## RhLa₂CaO₆ [R-3]
HSE results
net magnetic moment: 0.10 μB per atom

## GaAlCu₃NiHf₂ [P3m1]
CHGNet 0.3.0 (machine-learned potential) results
volume: 15.1 Å³ per atom

## Bi₂ZnCdLa₂O₂ [P-4m2]
MACE-MPA-0 (machine-learned potential) results
shear modulus (Hill average): 15.93 GPa
Young's modulus (Hill average): 42.69 GPa
elastic constant C11: 78.67 GPa
elastic constant C12: 44.96 GPa
elastic constant C13: 31.60 GPa
elastic constant C33: 47.97 GPa

## Nb₂WS₆ [P-6m2]
PBEsol+DMFT results
largest lasting moment of a d shell in the paramagnet: 0.225 μB
largest instantaneous moment of a d shell: 1.689 μB
mass enhancement of the quasiparticles: 1.145

## ZrIn₂Cl₆ [P-3m1]
r2SCAN+rVV10 results
mean electron effective mass: 0.91 electron masses

## W2Mo2SeTe7 [P3m1], +2% uniaxial strain along [1-100], other dimensions held
r2SCAN+rVV10 results
mean distance to the nearest neighbour: 2.699 Å
shortest distance from Se to its first shell of neighbours: 2.576 Å
longest distance from Se to its first shell of neighbours: 2.592 Å

## RhSbS [Pmn2₁]
BEEF-vdW results
volume: 19.9 Å³ per atom

## ScSbSeTe₂ [R-3m]
DFT-LDA results
remark: doubtful: it includes the strain energy of another functional's geometry
formation energy: -0.78 eV per atom

## Li4UO5 [I4/m], +2.25% biaxial strain in the (001) plane
r²SCAN results
strain normal to the (001) plane: -1.142 %

## CoRuHf3Si4 [Cm]
PET-OMat-S (machine-learned potential) results
bulk modulus: 166 GPa

## SrNa₂Se₂ [P-3m1], biaxial ε_∥ = +1%, (11-20) plane
HSE results
volume: 28.1 Å³ per atom

## Ni₂CeMgP₂ [P-3m1]
HSE results
formation energy: -1.05 eV per atom

## HfSi₅N₈ [F-43m]
AM05 results
volume: 9.2 Å³ per atom

## Cu₂BaO₂ [I4₁/amd], under uniaxial strain of +1% in the [001] direction
rigid-ion Morse (force field) results
remark: doubtful: it relaxed to a cell whose proportions differ from the given one's by over 8%
volume: 16.1 Å³ per atom
experiment: unstrained Cu2BaO2 (I41/amd): volume 16.48 Å³/atom (diffraction)

## Ti₄WNbSi₂C₈ [Pm]
PET-OMat-S (machine-learned potential) results
formation energy: -0.02 eV per atom

## α-Na₂CO₃, biaxial ε_∥ = -0.5%, (0001) plane
DFT-LDA results
volume: 11.4 Å³ per atom
experiment: unstrained Na2CO3 (C2/m): volume 11.39 Å³/atom (110 K, diffraction)

## In₂Sc₃N₅ [Immm], biaxial ε_∥ = +3%, (100) plane
r²SCAN results
remark: without LO-TO splitting
highest zone-center phonon frequency: 592 cm⁻¹

## Zn₂IrSc₃ [I4/mmm], I4/mmm ordering, 67% unlike pairs
GGA-PBEsol results
density of states within about 0.4 eV of the Fermi level: 0.588 states/eV per atom
energy relative to the P4/mmm order: -18.58 meV/atom

## LiLa2CuO2S2 [P-4m2]
HSE12s results
theoretical band gap: 3.50 eV

## Al₇NiPt₂Ru₄ [C2/m]
GGA-PBEsol results
theoretical band gap: 0.00 eV

## Zn2PSb3 [Cmc21]
r²SCAN results
theoretical band gap: 0.00 eV

## NiEuSi₃ [I4mm]
PET-OMat-S (machine-learned potential) results
volume: 16.5 Å³ per atom

## AlCu₄Sc₅ [P4/mmm]
r2SCAN+SOC results
volume: 17.5 Å³ per atom

## Be2GeSiAs4 [Fmm2]
r²SCAN results
volume: 19.4 Å³ per atom

## Nb₂PdS₆ [C2/m], under uniaxial strain of -1% in the [010] direction
HSE06+D3(BJ) results
density of states within about 0.2 eV of the Fermi level: 0.087 states/eV per atom

## MnFe3Al2 [Cmmm], at 4 GPa
PET-OMat-S (machine-learned potential) results
volume: 11.2 Å³ per atom

## Ge₂HfCl₇F [Cm]
r2SCAN+rVV10 results
volume: 25.3 Å³ per atom

## AgPd₂Ca₂ [C2/c]
GGA-PBEsol results
density: 6.327 g/cm³
mean distance to the nearest neighbour: 2.779 Å
lattice constant a: 9.796 Å
lattice constant b: 5.517 Å
lattice constant c: 8.096 Å
β of the conventional cell: 105.9 °

## In₃Sc₃Sb₂Se₄ [P-1]
GGA-PBEsol results
density of states within about 0.4 eV of the Fermi level: 0.233 states/eV per atom

## GaCuMg₄ [I422], biaxial ε_∥ = +2.4%, (110) plane
r²SCAN results
strain normal to the (110) plane: -1.272 %

## In₂Sc₃YN₆ [Amm2], biaxial ε_∥ = -2.4%, (001) plane
PET-OMAD-S (machine-learned potential) results
volume: 11.9 Å³ per atom

## Cr4Ge2CN [P-3m1], spins ferromagnetic
v2-sregTM results
net magnetic moment: 0.94 μB per atom